Simulation summary

At the r2SCAN+rVV10 level, orthorhombic PbO [Pmn2₁] (-0.75% isotropic strain within the (010) plane) shows a ΔE vs. the undeformed cell of 0.778 meV atom⁻¹ and an average of the two in-plane principal stresses (tension taken as positive) of -0.634 GPa.

According to DFT-r2SCAN, hexagonal BaAgBi [P6₃/mmc] (at 1 gigapascals) has an atomic volume of 33 Å^3/atom. In experiments on BaAgBi (P63/mmc) at ambient pressure, the volume is 32.17 Å³/atom (293 K, diffraction).

According to GFN1-xTB (tight binding), a 2D sheet of NbSe₂ (εxx = +3%, other strain components zero, x ∥ shortest lattice vector) has a DOS within ~0.2 eV of EF of 1.222 states/eV per atom, a ΔE vs. the undeformed cell of 1.992 meV atom⁻¹ and a 2D uniaxial stress σ (positive in tension) of 0.805 N/m.

According to WC, tetragonal LaScAl₂O₆ [I4̄2m] has a theoretical direct band gap of 3.099 eV.

According to DFT-PBE, PdNi3Ge4 [Pm] (at 3 GPa) has an atomic volume of 14 Å^3/atom.

According to DFT-r2SCAN, stannite-type Cu₂ZnSnSe₄ has an atomic volume of 23 Å^3/atom. Measurements on it find a volume of 22.93 Å³/atom (diffraction).

According to DFT-PBE, trigonal CdTiNSb [P3m1] has a min. optical phonon freq. at Γ (imag. as negative) of 68.55 1/cm.

According to DFT-r2SCAN, monoclinic Li₇NbAs₄ [C2/c] has an average of the 4 shortest interatomic distances from the Nb site of 2.472 Å.

According to HSE06@PBE, orthorhombic TaNbO₅ [Pmn2₁] has a theoretical E_gap of 4.0 eV.

According to DFT-HSE06, PbAs2O2Te2 [R-3m] has a theoretical direct band gap of 1.030 eV.

At the DFT (LDA) level, WMoO4 [P-6m2] (-0.5% uniaxial strain along [1-100]) shows a min. optical phonon freq. at Γ (imag. as negative) of 31.77 1/cm.

According to MACE-MPA-0 (machine-learned potential), hexagonal Nb₄ZnPbC₂ [P6̄m2] has an atomic volume of 16 Å^3/atom.

At the DFT-PBE level, monoclinic LuLaTa₂O₈ [P2] shows an atomic volume of 13 Å^3/atom.

At the AM05 level, orthorhombic Pt₄GeSi₃ [Cmc2₁] (+1% isotropic strain within the (001) plane) shows a DOS within ~0.4 eV of EF of 0.263 states/eV per atom, a ΔE vs. the undeformed cell of 2.710 meV atom⁻¹ and an average of the two in-plane principal stresses (tension taken as positive) of 2.809 GPa.

According to DFT-r2SCAN, tetragonal Na₂BaNBr [P4/mmm] has an atomic volume of 25 Å^3/atom.

According to PBE0@PBE, rhombohedral Sr₂LaRuO₆ [R3̄] (+3% isotropic strain within the (112̄0) plane) has a max. atomic spin moment ms of 2.031 μ_B.